Computed values

crystal, symmetry, case, functional, average volume per atom [A^3/atom], experimental value
rhombohedral SnSc2SrO6, R32, -, MACE-MPA-0 (machine-learned potential), 13.4, -
rhombohedral Li4PCl, R-3m, -, DFT (PBEsol), 17.7, -
In2GaP3, P3m1, -, PET-OMat-S (machine-learned potential), 24.6, -
cubic Laves phase Ni2La, -, biaxially strained by +1.5% in the (111) plane, MACE-MPA-0 (machine-learned potential), 16.8, unstrained Ni2La (Fd-3m): volume 16.80 Å³/atom (diffraction)
TiSnO4, Pmma, -, MACE-MPA-0 (machine-learned potential), 27.4, -
tetragonal Ga8CuY2, P4/mmm, -, PET-MAD-S 1.6 (machine-learned potential), 18.4, -
σ-AlTa2, P42/mnm, -, DFT (PBEsol), 16.7, -
InAlO3, P63/mmc, -, DFT (PBE), 11.3, -